Computed values

Crystal  Symmetry  Case  Method  Remark  Result  measured
triclinic La4Mg3W3O18  P-1, triclinic  Cd_La  r²SCAN, against HSE06's band edges  -  Cd acceptor ionization energy 1.41 eV; depth of the defect's deepest level from the nearer band edge 1.41 eV  -
monoclinic ordered Mg0.8Zn0.2O  C2/m, monoclinic  -  r²SCAN+rVV10  -  mass per unit volume 4.33 g/cm³; signed distance to the hull of all other phases (positive above) 14 meV atom⁻¹; cohesive energy per atom 5.06 eV per atom  -
tetragonal Be4PTe2I  I-42m, tetragonal  -  the study of doping limits (r²SCAN+rVV10, against HSE06's band edges)  -  p-type Fermi level limit above Ev 0.55 eV; n-type doping limit (E_CBM − EF) 1.28 eV; doping limit (lesser of n-type and p-type) 0.55 eV  -
triclinic K12(AsO5)(AsO4)3  P1, triclinic  -  HSE06 hybrid DFT  -  calculated lowest direct bandgap 4.70 eV; calculated energy gap including spin-orbit interaction 4.70 eV  -
trigonal Fe2Pd7 (2-1-11)  P-31m, trigonal  -  r2SCAN meta-GGA  -  surface energy 1.5 J m⁻²  -
cubic SnS  P213, cubic  -  r2SCAN meta-GGA  -  average volume per atom 28 Å3/atom  SnS (Pnma): volume 24.54 Å³/atom (diffraction)
orthorhombic Na5InO4  Pmmn, orthorhombic  -  HSE06 hybrid DFT  -  calculated VBM–CBM gap 3.3 eV  -
zircon-type NbBO4  -  -  r2SCAN meta-GGA  -  formation energy -2.8 eV per atom  -
cubic NaAg3HfTe4 (100)  P-43m, cubic  -  r2SCAN meta-GGA  may be polar  surface energy 0.7 J m⁻²  -
Ba2TiTaO6  Fm-3m  -  r2SCAN meta-GGA  -  modulus of rigidity 105 GPa; modulus of elasticity in tension 258 GPa  -
monoclinic BaSb2As  C2, monoclinic  -  r²SCAN+rVV10  -  modulus of rigidity 22 GPa; modulus of elasticity in tension 53 GPa  -
trigonal MnBr2  P-3m1, trigonal  -  r²SCAN+rVV10  -  total magnetic moment per atom 0.0 μB/atom  -
rhombohedral GaTi4Se8I (0001)  R3m, rhombohedral  -  r²SCAN+rVV10  -  surface energy 0.1 J m⁻²  -
orthorhombic Ag2CdGeS4  Pmn21, orthorhombic  -  r²SCANh  -  calculated VBM–CBM gap 1.7 eV  Ag2CdGeS4 (orthorhombic, Pna2_1, Pna21): band gap 2.32 eV
hexagonal WS2  P-62c, hexagonal  -  HSE06 hybrid DFT  -  calculated lowest direct bandgap 2.01 eV  WS2 (phase not stated): smallest direct gap 2.06 eV (77 K, A exciton transition energy, exciton binding not added)
monoclinic Sr24Si7O36(SeO4)  P2, monoclinic  -  r2SCAN meta-GGA  -  average volume per atom 15 Å3/atom  -